Simulation summary

Experimentally, unstrained BeO (wurtzite, P63mc) has a band gap of 10.6 eV.
Q: What does HSE06@PBE give for α-BeO (under uniaxial strain of -1.5% in the [0001] direction)?
A: The calculated band gap is 9.55 eV.

Q: What does DFT (PBEsol) give for HfSn3S8 in I-42m?
A: The formation enthalpy is -0.55 eV atom⁻¹.

Q: What does MACE-MPA-0 (machine-learned potential) give for TaGeC2 in P3m1 (P3m1 order with 25% unlike pairs)?
A: The formation enthalpy is 0.20 eV atom⁻¹.

In the lab, unstrained AlSb (F-43m) shows an electron mass of 0.3 m_e (optical).
Q: What does PBE+D3(BJ) give for AlSb in F-43m (+1.2% biaxial strain in the (111) plane)?
A: The average electron effective mass is 0.17 m_0.

Task: estimate the DFT (PBEsol) result for HfZrSi2O8 in I-4m2 (ε_biax = +1% in the (110) plane).
Answer: E_strained − E_unstrained 2.085 meV/atom and mean in-plane stress (negative in compression) 3.244 GPa

Task: estimate the DFT (PBEsol) result for HfTiGe2O8 in Pm (under uniaxial strain of +2.4% in the [010] direction) (remark: doubtful).
Answer: hole effective mass (harmonic mean over directions) 3.485 m_0

Task: estimate the DFT (PBE) result for Be2Zn2S3Se in P3m1.
Answer: lowest Γ-point phonon frequency excluding acoustic modes (imaginary reported as negative) 51.23 cm⁻¹, relative permittivity εr (electronic contribution, averaged over directions) 5.875, direction-averaged n(0) 2.424 and birefringence (ne − no) 0.032

Q: What does DFT (PBEsol) give for PbAl2ZrO6 (lead aluminum zirconium oxide) in P4/mmm?
A: The average volume per atom is 10.1 Å3/atom.

Q: What does revPBE give for ordered In0.5Al0.5O in R-3m?
A: The electronic DOS in a window of about ±0.2 eV centered on the Fermi energy is 0.109 states/eV per atom.

Task: estimate the HSE06@PBE result for Sr2HfSnO6 (strontium hafnium tin oxide) in I4/m.
Answer: calculated band gap 5.97 eV

Q: What does DFT (PBEsol) give for ordered ZnSe0.5Te0.5 in R3m?
A: The lowest Γ-point phonon frequency excluding acoustic modes (imaginary reported as negative) is 45.25 cm⁻¹.

Task: estimate the GFN1-xTB (tight binding) result for ordered Ge0.2Si0.8 in C2/m.
Answer: hole effective mass (harmonic mean over directions) 0.262 m_0

Q: What does DFT-LDA give for Fe3Pd intermetallic in R-3m?
A: The magnetic moment per atom is 2.05 μB per atom.

Task: estimate the DFT (PBE) result for Ti3W4 in Fmmm (-0.8% uniaxial strain along [001]).
Answer: average volume per atom 16.3 Å3/atom

Q: What does PET-OMAD-S (machine-learned potential) give for HfWO5 (hafnium tungsten oxide) in Pm?
A: The average volume per atom is 13.6 Å3/atom.

Task: estimate the Stillinger-Weber (force field) result for ordered Zn0.75Hg0.25Se in Pm (remark: without LO-TO splitting).
Answer: top zone-centre optical mode 328 cm⁻¹

Q: What does r2SCAN meta-GGA give for Al2PN in P-4m2 (remark: without LO-TO splitting)?
A: The top zone-centre optical mode is 530 cm⁻¹.

Task: estimate the MACE-MPA-0 (machine-learned potential) result for Cr2SeTe in Pmn21 (+0.8% uniaxial strain along [100]) (remark: doubtful).
Answer: average volume per atom 21.4 Å3/atom

Q: What does DFT (PBEsol) give for InAl2As2Bi in P3m1?
A: The lowest Γ-point phonon frequency excluding acoustic modes (imaginary reported as negative) is 22.91 cm⁻¹.

Q: What does r2SCAN meta-GGA give for zinc-blende BeS (under uniaxial strain of -1.5% in the [001] direction)?
A: The average volume per atom is 14.4 Å3/atom.

Q: What does MACE-MPA-0 (machine-learned potential) give for CoNi4Si10 (cobalt nickel silicide) in I4/mmm (ε_biax = -0.5% in the (001) plane)?
A: The E_strained − E_unstrained is 0.395 meV/atom and the mean in-plane stress (negative in compression) is -0.962 GPa.

In the lab, HgTe (zinc blende, F-43m) shows a highest zone-centre phonon of 116 cm⁻¹ (film, 1.5 K, resonant Raman scattering).
Q: What does Stillinger-Weber (force field) give for HgTe in F-43m (at 1 GPa) (remark: without LO-TO splitting)?
A: The top zone-centre optical mode is 175 cm⁻¹.

Q: What does DFT (PBEsol) give for Sb2Ti2O7 in Fd-3m?
A: The bulk modulus B is 183 GPa.

Task: estimate the LDA (VWN) result for Ba2RuNbO6 (barium ruthenium niobium oxide) in P4/mmm (ε_biax = +3% in the (110) plane).
Answer: magnetic moment per atom 0.05 μB per atom